Computed values

* W$_2$NbMoGe$_2$Si$_6$ [Pm, No. 6]: PET-MAD-S 1.6 (machine-learned potential) mean atomic volume 14.0 Å3/atom
* SrPbTi$_2$O$_6$ [P4/mmm, No. 123]: PET-MAD-S 1.6 (machine-learned potential) mean atomic volume 12.0 Å3/atom
* Mg$_2$PdAg [P4/mmm, No. 123], +1.2% isotropic strain within the (110) plane: PET-OMat-S (machine-learned potential) softest optical mode frequency at q = 0 (negative if unstable) 86.14 cm⁻¹
* Ni3AgCu2Sn2 [Cmmm], +1.6% biaxial strain in the (100) plane: LDA average DOS within approximately ±0.4 eV of the Fermi level 0.519 states/eV per atom
* CdMgSSe [Pmm2, No. 25]: PBE ρ 3.907 g cm⁻³, mean nearest-neighbor separation 2.535 Å, a 4.210 Å, lattice constant b 4.226 Å, length of lattice vector c 5.918 Å, mean bond length between the Mg site and its 4 nearest neighbours 2.536 Å
* Ni2MnIn [Fm-3m], -0.8% biaxial strain in the (001) plane: PBE net magnetic moment μ 1.06 μB per atom [measured: unstrained Ni2MnIn (Fm-3m): saturation moment per atom 1.085 μB (low-temperature magnetization)]
* Ta$_2$WMoC$_4$ [Amm2, No. 38]: PET-OMat-S (machine-learned potential) softest optical mode frequency at q = 0 (negative if unstable) 143.2 cm⁻¹
* CaPd$_2$Ge$_2$ [I4/mmm, No. 139], +1.5% isotropic strain within the (001) plane: PBE mean atomic volume 19.5 Å3/atom
* HfTi3O8 [Cm], -1.2% biaxial strain in the (010) plane: PBEsol a 12.28 Å, lattice constant b 3.834 Å, length of lattice vector c 6.554 Å, ρ 5.068 g cm⁻³, mean nearest-neighbor separation 1.871 Å, shortest center-to-vertex distance in the Hf coordination polyhedron 1.974 Å
* InAlN2 [P3m1], on the lattice of InGaN2: GW (G₀W₀@PBE) theoretical bandgap energy 1.22 eV [measured: Al0.5In0.5N (alloy, wurtzite, P63mc): optical gap 2.56 eV (film, sputtered on sapphire, degenerate n-type 10^20-10^21 cm-3, Burstein-Moss shifted)]
* WMoS2Se2 [P-6m2], -2% uniaxial strain along [1-100]: PBE+D3(BJ) theoretical bandgap energy 0.84 eV [measured: WMoS2Se2 (alloy, P63/mmc): optical gap 1.74 eV (nanostructure, UV-Vis absorbance)]
* MnFeNi [Imm2, No. 44], +1.2% isotropic strain within the (001) plane: PBEsol (remark: doubtful) mean atomic volume 10.3 Å3/atom
* LaCo$_2$Si [R$\bar{3}$m, No. 166]: PBE ΔE$_f$ -0.38 eV/atom
* cupric chloride [P4/mmm, No. 123]: PBE+D3(BJ) average band velocity magnitude at E$_F$ 4.177 10⁵ m/s
* RuNbN [P3m1, No. 156]: MACE-MPA-0 (machine-learned potential) (remark: doubtful: it relaxed to a cell whose proportions differ from the given one's by over 8%) bulk elastic modulus 212 GPa
* GaAlNP [P3m1, No. 156], -2% isotropic strain within the (0001) plane: PBEsol lattice strain perpendicular to the (0001) planes 0.958 %
* GaSc5N6 [P-6m2]: LDA theoretical bandgap energy 0.86 eV
* LaYSc2O6 [Cm]: PBEsol theoretical E$_g$ (direct) 3.441 eV
* Al$_3$As$_2$PO$_{12}$ [C2, No. 5]: PBE (remark: doubtful) harmonic mean of the directional hole effective masses 8.196 m0
* TiTaSiGe [Pmmm], +0.75% biaxial strain in the (001) plane: PBEsol mean atomic volume 15.5 Å3/atom
* CsTiICl2 [P4/mmm], -1.5% uniaxial strain along [100]: LDA (VWN) average DOS within approximately ±0.2 eV of the Fermi level 0.835 states/eV per atom, spin polarization P close to the Fermi level 99.01 %, maximum site-projected spin moment 1.522 μB
* Pb$_3$ZnSeTe$_3$ [R3m, No. 160]: AM05 theoretical bandgap energy 0.58 eV
* InCuAl$_2$O$_4$ [P$\bar{6}$m2, No. 187]: PET-OMAD-S (machine-learned potential) (remark: without LO-TO splitting) maximum zone-center phonon frequency (no LO-TO splitting) 767 cm⁻¹
* Li$_2$TaNbO$_6$ [Fm$\bar{3}$m, No. 225]: LAK mean atomic volume 12.4 Å3/atom